When Sc3P2Se [I4/mmm] is calculated with r2SCAN meta-GGA, the volume is 19 Å³ per atom.
We ran r2SCAN meta-GGA on intermetallic LaAgAu2Ga2 [No. 164] and found that its volume is 21 Å³ per atom.
We ran r2SCAN meta-GGA on intermetallic SrAu2Zn2In [No. 164] and found that its volume is 22 Å³ per atom.
When Ba3Pb(BO3)3 [No. 148] is calculated with r2SCAN meta-GGA, the volume is 15 Å³ per atom.
When C8H8K2O8Zn [No. 15] is calculated with r2SCAN+rVV10, the volume is 11 Å³ per atom.
We ran r2SCAN meta-GGA on Ra2AmReO6 [Fm-3m] and found that its volume is 16 Å³ per atom.
When Zn3AsICl2 [Pm] is calculated with r2SCAN+rVV10, the volume is 27 Å³ per atom.
We ran r2SCAN+rVV10 on Sr2LaSe3 [P-3m1] and found that its volume is 29 Å³ per atom.
We ran r2SCAN meta-GGA on Cu6AuGa2 [Immm] and found that its volume is 13 Å³ per atom.
We ran r2SCAN meta-GGA on MnTi5N6 [C2/m] and found that its volume is 10 Å³ per atom.
When Ti2Fe3Ge [P63/mmc] is calculated with r2SCAN meta-GGA, the volume is 13 Å³ per atom.
When intermetallic Ti4AgAl5 [No. 123] is calculated with r2SCAN meta-GGA, the volume is 16 Å³ per atom.
When Nb2Se3 (niobium selenide) [No. 156] is calculated with r2SCAN+rVV10, the volume is 20 Å³ per atom. As measured, Nb2Se3 (P21/m) has a volume of 20.02 Å³/atom (diffraction).
When La2CuAg [Pmc21] is calculated with r2SCAN meta-GGA, the volume is 27 Å³ per atom.
When CsRhF6 (cesium rhodium fluoride) [No. 148] is calculated with r2SCAN meta-GGA, the volume is 17 Å³ per atom.
When CsZnBr3 [C2/m] is calculated with r2SCAN+rVV10, the volume is 34 Å³ per atom.
We ran r2SCAN meta-GGA on Eu5Ta4O15 (europium tantalum oxide) [No. 164] and found that its volume is 13 Å³ per atom.
We ran r2SCAN meta-GGA on intermetallic Sc3MgAg2 [No. 123] and found that its volume is 21 Å³ per atom.
We ran r2SCAN meta-GGA on Ra2LuTaO6 (radium lutetium tantalum oxide) [No. 225] and found that its volume is 15 Å³ per atom.
When Sc3RuIn3Si2 (scandium ruthenium indium silicide) [No. 189] is calculated with r2SCAN meta-GGA, the volume is 20 Å³ per atom.
When intermetallic TaNb2Zn [No. 99] is calculated with r2SCAN meta-GGA, the volume is 17 Å³ per atom.
We ran r2SCAN+rVV10 on NiAsTe4 [No. 10] and found that its volume is 26 Å³ per atom.
When ordered CaGa1.5Al2.5 [No. 72] is calculated with r2SCAN meta-GGA, the volume is 20 Å³ per atom.
When KPuO2 (potassium plutonium oxide) [No. 166] is calculated with r2SCAN+U, the volume is 17 Å³ per atom.
We ran r2SCAN meta-GGA on intermetallic TaNi2Pt [No. 119] and found that its volume is 13 Å³ per atom.
We ran r2SCAN meta-GGA on HfTi5Al3 [P63/mcm] and found that its volume is 17 Å³ per atom.
When C12H12N4S2 [No. 14] is calculated with r2SCAN+rVV10, the volume is 10 Å³ per atom. As measured, it has a volume of 11.11 Å³/atom (293 K, diffraction).
We ran r2SCAN meta-GGA on Ce3Os4Ge13 (cerium osmium germanide) [No. 105] and found that its volume is 19 Å³ per atom.
We ran r2SCAN meta-GGA on monoclinic NbO(PO4) [P21/c] and found that its volume is 14 Å³ per atom. In the lab, it shows a volume of 14.10 Å³/atom (diffraction).
We ran r2SCAN meta-GGA on intermetallic LaMgGa3 [No. 119] and found that its volume is 21 Å³ per atom.
We ran r2SCAN meta-GGA on Pd13B2 (palladium boride) [No. 2] and found that its volume is 14 Å³ per atom.
When intermetallic Sc4Pd2Ga [No. 166] is calculated with r2SCAN meta-GGA, the volume is 20 Å³ per atom.